First-principles data

vdW-DF-C09 gives Ag2InN2I (I-4m2) ((001)-plane biaxial strain: +1%) an electronic DOS in a window of about ±0.2 eV centered on the Fermi energy of 0.355 states/eV per atom, a strain energy of 2.540 meV per atom and an average of the two in-plane principal stresses (tension taken as positive) of 2.174 GPa. DFT-LDA gives face-centered cubic copper an electronic DOS in a window of about ±0.2 eV centered on the Fermi energy of 0.304 states/eV per atom and an average electron speed at the Fermi level of 10.93 10⁵ m/s. DFT-LDA predicts that GaBP2 (P-3m1) has an electronic DOS in a window of about ±0.2 eV centered on the Fermi energy of 0.304 states/eV per atom. rev-vdW-DF2 gives Pb2Ga2S5 (P-3m1) an electronic DOS in a window of about ±0.2 eV centered on the Fermi energy of 0.072 states/eV per atom. AM05 predicts that gallium(III) nitride (P-6m2) has an electronic DOS in a window of about ±0.2 eV centered on the Fermi energy of 0.260 states/eV per atom, an average electron speed at the Fermi level of 5.044 10⁵ m/s and a total energy per atom referenced to the wurtzite (B4) structure of 930.4 meV per atom. DFT-LDA predicts that PdNiGeSi (Pmc21) (ε_[100] = +1.2%, uniaxial) has an electronic DOS in a window of about ±0.2 eV centered on the Fermi energy of 0.242 states/eV per atom, a strain energy of 0.708 meV per atom and an axial stress under uniaxial loading (tensile positive) of 1.376 GPa. DFT-LDA predicts that W3Ge2Si4 (I4/mmm) has an electronic DOS in a window of about ±0.2 eV centered on the Fermi energy of 0.158 states/eV per atom. DFT (PBE) gives fcc Ir (Fm-3m) (at 20 GPa) an electronic DOS in a window of about ±0.2 eV centered on the Fermi energy of 0.848 states/eV per atom and an average electron speed at the Fermi level of 8.384 10⁵ m/s. rev-vdW-DF2 gives GeSi3C3Sn (P3m1) (under 3 GPa pressure) an electronic DOS in a window of about ±0.2 eV centered on the Fermi energy of 0.226 states/eV per atom. DFT (PBE) predicts that Ag2ZnPbS4 (I-42m) ((100)-plane biaxial strain: +1.2%) (remark: doubtful) has an electronic DOS in a window of about ±0.2 eV centered on the Fermi energy of 0.250 states/eV per atom. DFT-LDA gives TaHfC2 (P63mc) (remark: doubtful) an electronic DOS in a window of about ±0.2 eV centered on the Fermi energy of 0.409 states/eV per atom. DFT (PBEsol) predicts that aluminum antimonide (R-3m) has an electronic DOS in a window of about ±0.2 eV centered on the Fermi energy of 0.527 states/eV per atom and an average electron speed at the Fermi level of 13.40 10⁵ m/s. DFT (PBE) predicts that fcc rhodium metal has an electronic DOS in a window of about ±0.2 eV centered on the Fermi energy of 1.372 states/eV per atom and an average electron speed at the Fermi level of 5.849 10⁵ m/s. DFT (PBE) gives Hf2Ta3C5 (C2/m) (ε_[010] = -2%, uniaxial) an electronic DOS in a window of about ±0.2 eV centered on the Fermi energy of 0.271 states/eV per atom and an axial stress under uniaxial loading (tensile positive) of -13.56 GPa. DFT (PBE) predicts that NiAgCu4 (Pm) has an electronic DOS in a window of about ±0.2 eV centered on the Fermi energy of 0.391 states/eV per atom. r2SCAN meta-GGA gives hexagonal yttrium disilicide an electronic DOS in a window of about ±0.2 eV centered on the Fermi energy of 0.549 states/eV per atom and an average electron speed at the Fermi level of 7.431 10⁵ m/s. DFT (PBE) predicts that In7Sn (P-6m2) (remark: doubtful) has an electronic DOS in a window of about ±0.2 eV centered on the Fermi energy of 0.529 states/eV per atom. DFT (PBEsol) gives Ni (Fm-3m) (-0.75% biaxial strain in the (111) plane) an electronic DOS in a window of about ±0.2 eV centered on the Fermi energy of 1.640 states/eV per atom, an average electron speed at the Fermi level of 2.862 10⁵ m/s, a spin polarization near the Fermi level of -79.43 %, a largest on-site spin moment of 0.595 Bohr magnetons, a strain energy of 1.795 meV per atom and an average of the two in-plane principal stresses (tension taken as positive) of -3.637 GPa. As measured, unstrained Ni (Fm-3m) has an ordered moment of 0.6 μB (for Ni, reduced to saturation at 0 K). DFT (PBEsol) predicts that Ni2CuSn (F-43m) (under 3 GPa pressure) has an electronic DOS in a window of about ±0.2 eV centered on the Fermi energy of 0.534 states/eV per atom and an average electron speed at the Fermi level of 6.355 10⁵ m/s. r2SCAN meta-GGA gives ordered Hf0.75Zr0.25N (Pm-3m) an electronic DOS in a window of about ±0.2 eV centered on the Fermi energy of 0.311 states/eV per atom. r2SCAN meta-GGA gives WO2Cl (P4/mmm) an electronic DOS in a window of about ±0.2 eV centered on the Fermi energy of 0.321 states/eV per atom and an average electron speed at the Fermi level of 6.491 10⁵ m/s. r²SCAN+rVV10 predicts that ScBP2 (P-3m1) has an electronic DOS in a window of about ±0.2 eV centered on the Fermi energy of 0.238 states/eV per atom. vdW-DF-cx gives Cu4PtNi2Al (R-3m) an electronic DOS in a window of about ±0.2 eV centered on the Fermi energy of 0.508 states/eV per atom. LAK predicts that Ti3Hf2C2N3 (I4/mmm) ((001)-plane biaxial strain: +0.8%) has an electronic DOS in a window of about ±0.2 eV centered on the Fermi energy of 0.351 states/eV per atom, a strain energy of 2.249 meV per atom and an average of the two in-plane principal stresses (tension taken as positive) of 4.487 GPa.